Calculated properties

Sn4Ni3 (space group C2/m, monoclinic) / DFT-PBEsol / atomic volume 17.5 A^3/atom [lab value: volume = 17.86 Å³/atom (diffraction)]
rocksalt cadmium sulfide, (001)-oriented surface, 16.2 Å slab / hybrid DFT (HSE06) / valence band maximum below the vacuum level 5.58 eV [lab value: CdS (P63mc): ionisation energy = 7.26 eV (photoemission)]
Ti2TaVO8 (space group Pmm2) / DFT-PBEsol / total magnetic moment per atom 0.13 μ_B/atom
orthorhombic cobalt ditelluride, (001)-oriented surface, 7.8 Å slab / MACE-MPA-0 (machine-learned potential) / surface energy σ 0.59 J/m^2
AlGa3P3As (space group R3m, rhombohedral), (11-20)-oriented surface, 9.7 Å slab / SCAN / calculated lowest direct band-gap energy E_dir 1.544 eV
LiBiHf2O6 (space group R3) / LAK / orientationally averaged effective hole mass (harmonic average) 2.352 mₑ
sinoite (disilicon dinitride oxide), (010)-oriented surface, 11.0 Å slab / DFT-PBE (remark: doubtful: it includes the strain energy of another functional's geometry) / surface energy σ 2.01 J/m^2
GeSiN2O (space group Cm, monoclinic), (010)-oriented surface, 9.0 Å slab / r²SCAN+rVV10 / surface energy σ 2.20 J/m^2
Sr3Ba (space group Fm-3m, cubic) / DFT (r2SCAN) / atomic volume 57.8 A^3/atom
GaYSc2N4 (space group Pmmm, orthorhombic), neutral vacancy on the Ga sublattice (V_{Ga}), vs. pure elements, 32 atoms/cell / MACE-MPA-0 (machine-learned potential) / E_form 4.22 eV
Ta2NbP3 (space group P-62m) / DFT-PBEsol / C33 438.5 GPa / C44 210.4 GPa / Poisson's ratio (Voigt–Reuss–Hill average) 0.243 / polycrystalline longitudinal sound velocity 6.284 km s⁻¹ / isotropic aggregate VS 3.662 km s⁻¹ / θD from elastic constants 484.6 K
Cu2Ni (space group Fm-3m, cubic), (110)-oriented surface, 5.6 Å slab / r²SCAN+rVV10 / surface energy σ 1.73 J/m^2
PbMgSSe (space group R3m, rhombohedral), (11-20)-oriented surface, 8.1 Å slab / DFT-PBE / average nearest-neighbor distance ⟨dNN⟩ 2.556 angstrom / film thickness t from the outermost nuclear positions 6.929 angstrom / minimum distance between any two atoms 2.427 angstrom
zirconium disulfide (space group P6_3/mmc, hexagonal), 2D slab, 2 ML / PBE+D3(BJ) / cleaving energy 0.41 J/m^2
CuInTe2 (space group I-42d), (110) surface, 8.9 Å film / PET-OMat-S (machine-learned potential) / surface energy σ 0.29 J/m^2
Ba4Se3S (space group Pm-3m, cubic) / DFT-PBE / total (electronic + ionic) dielectric constant 15.8